Calculated properties

formula & space group & theory & atomic volume [Å^3/atom] & measured \\
\hline
α-Sn & Fd-3m & PBE & 36.9 & volume = 34.19 Å³/atom (diffraction) \\
NbTa$_{5}$C$_{6}$ & P-3m1, trigonal & PET-OMAD-S (machine-learned potential) & 11.0 & - \\